Simulation summary

tetragonal CuAlSnSe4 (I-4, No. 82); HSEsol; volume 24.3 A^3/atom
rhombohedral Cs2CaScBr6 (R3m, No. 160); r2SCAN+rVV10; volume 34.2 A^3/atom
cubic Fe5Rh3 (Im-3m, No. 229); r2SCAN; volume 13.1 A^3/atom
tetragonal LaPtGe (I41md, No. 109); PBE; volume 23.4 A^3/atom
double perovskite Cs2NaScF6; r2SCAN0; volume 17.0 A^3/atom
tetragonal Rb2CuMnCl6 (I4/mmm, No. 139); r2SCAN+rVV10; volume 23.7 A^3/atom
rhombohedral Se (R-3m, No. 166); PBE; volume 27.0 A^3/atom [experimental value: Se (P21/c): volume 30.13 Å³/atom (diffraction)]
Sm2Pt2Ag (P4/mbm); PBE; volume 22.9 A^3/atom
monoclinic LaMgBeH7 (Cm, No. 8); r2SCANh; volume 10.1 A^3/atom
AlBO3 (C2/c); r2SCAN; volume 8.0 A^3/atom [experimental value: AlBO3 (R-3c): volume 7.91 Å³/atom (diffraction)]
rhombohedral BeCr12GeO21 (R-3, No. 148); r2SCAN+U; volume 9.7 A^3/atom
Cu2SiTe3 (C2); r2SCAN; volume 26.0 A^3/atom